Computed values

1. Rb2YScS4 (space group P-3m1, No. 164), (11-20) facet, t_film = 7.8 Å: r²SCAN CBM depth below vacuum 2.10 eV
2. Ti2IrCo2PtAl2 (space group P-4m2): GGA-PBEsol (remark: doubtful: the average over energy may be far from the value at the Fermi level itself, and can even change the other way) N(E) within ~0.4 eV of EF 0.624 states/eV per atom
3. half-Heusler VRuSb, (110) facet, t_film = 12.7 Å: HISS calculated band gap 0.79 eV
4. Pd2PTe3 (space group P-3m1): r²SCAN E_f -0.19 eV atom⁻¹
5. CrMn2Si (space group P4/mmm, No. 123), neutral silicon vacancy (V_{Si}), supercell size: 32 atoms: AM05 N(E) within ~0.4 eV of EF 0.929 states/eV per atom
6. scheelite-type CaMoO4, phosphorus at the oxygen position (P_{O}), on 1 of 16 sublattice sites: HSE calculated largest energy gap near the Fermi level 1.557 eV, calculated E_gap (HOMO-LUMO) 1.557 eV, total spin moment per cell 1 Bohr magnetons, maximum site-projected spin moment 0.399 Bohr magnetons [observed: undoped CaMoO4 (I41/a): band gap = 4.76 eV (single crystal, optical absorption edge)]
7. Ag2HgGeS3Se (space group Cm), (010) surface, 4.0 Å film: GGA-PBEsol ionization potential (IP) 5.93 eV
8. Ba2Nb5O9 (space group P4/mmm), Ru substituting for Nb (5-fold site), 1 in 10: GGA-PBEsol ΔE_sub 3.11 eV
9. Al2S3 (space group R-3c, No. 167): WC calculated band gap 2.36 eV [observed: Al2S3 (wurtzite): band gap = 4.1 eV (298 K)]
10. Ga8PAs4Sb3 (space group R3m), neutral Ga vacancy (site 7 of 8), 48-atom cell: GGA-PBEsol (remark: doubtful) total spin moment per cell 0.070 Bohr magnetons, maximum site-projected spin moment 0.009 Bohr magnetons
11. NdFe2Si2 (space group I4/mmm, No. 139), (101) facet, t_film = 7.3 Å: PBEsol+U+SOC net magnetization 0.98 μ_B/atom
12. A15 V3Al: OFR2 N(E) within ~0.4 eV of EF 1.377 states/eV per atom, spin polarization near EF -5.68 %, maximum site-projected spin moment 0.330 Bohr magnetons
13. MgPtPdAu (space group Pmmm, No. 47): r2SCAN+SOC N(E) within ~0.4 eV of EF 0.554 states/eV per atom
14. Ru3Rh3Co (space group R3m, No. 160): r²SCAN E_f 0.06 eV atom⁻¹
15. stibnite Sb2S3, selenium at the sulfur position (Se_{S}) (2-fold site), on 1 of 24 sublattice sites: HSE06+D3 cell length a 11.59 Å, length of lattice vector b 3.819 Å, lattice parameter c 11.26 Å, mean dopant–neighbour distance over the 2 closest atoms 2.649 Å, atomic volume change ΔΩ/Ω0 0.771 %
16. MgZnGaPN4 (space group Pc, No. 7): HSE average electron effective mass 0.33 m_e
17. hexagonal diamond Si (space group P63/mmc, No. 194): HSE volume 20.1 Å3/atom [observed: Si (Fd-3m): volume = 20.02 Å³/atom (298 K, diffraction)]
18. SrTa4O11 (space group P6322, No. 182), yttrium at the tantalum position (Y_{Ta}) (site 1 of 2), on 1 of 8 sublattice sites: r2SCAN+D3(BJ) (remark: doubtful: it includes the strain energy of another functional's geometry) ΔE_sub 4.19 eV
19. Ti2TaAl3 (space group Cmmm, No. 65): r2SCAN+SOC E_f -0.40 eV atom⁻¹
20. Hf4Nb2Al3C3 (space group C2/c): DFT-LDA (remark: doubtful: it includes the strain energy of another functional's geometry) E_f -0.70 eV atom⁻¹
21. Hf2TiVN4 (space group R-3m, No. 166), (11-20) facet, t_film = 7.7 Å: GGA-PBEsol E_vac − EF 3.41 eV
22. Y2Cu2GeSn (space group P3m1), (11-20) surface, 6.5 Å film: GGA-PBEsol N(E) within ~0.2 eV of EF 0.640 states/eV per atom
23. NbS2H, freestanding sheet: HSE calculated largest energy gap near the Fermi level 3.216 eV, calculated E_gap (HOMO-LUMO) 3.216 eV
24. Ti5Sn3 (space group P63/mcm, No. 193), bismuth at the titanium position (Bi_{Ti}) (8-fold site), on 1 of 20 sublattice sites: r²SCAN ΔE_sub 3.51 eV